Computed values

[DFT-PBEsol] TiSi2O6 (space group #5), -1.6% biaxial strain in the (001) plane: unit-cell edge length a = 9.256 angstrom, length of lattice vector b = 4.865 angstrom, cell length c = 5.677 angstrom, density ρ = 2.599 g/cm³, avg. NN distance rNN = 1.654 angstrom, shortest Ti–neighbor distance in the first coordination shell = 1.805 angstrom
[DFT-PBEsol] ordered Sn0.5Ge0.5Te (space group #8): unit-cell edge length a = 7.508 angstrom, length of lattice vector b = 4.301 angstrom, cell length c = 7.477 angstrom, density ρ = 6.508 g/cm³, avg. NN distance rNN = 2.928 angstrom, conventional-cell β = 109.3 °
[DFT-PBEsol] KNbS2 (space group P63/mmc): unit-cell edge length a = 3.419 angstrom, cell length c = 15.43 angstrom, density ρ = 4.170 g/cm³, avg. NN distance rNN = 2.635 angstrom; vs expt.: a = 3.345, c = 16.22 Å (diffraction)
[DFT-PBEsol] Ni2SO (space group P4/mmm) (remark: doubtful): unit-cell edge length a = 3.137 angstrom, cell length c = 4.374 angstrom, density ρ = 6.382 g/cm³, avg. NN distance rNN = 2.187 angstrom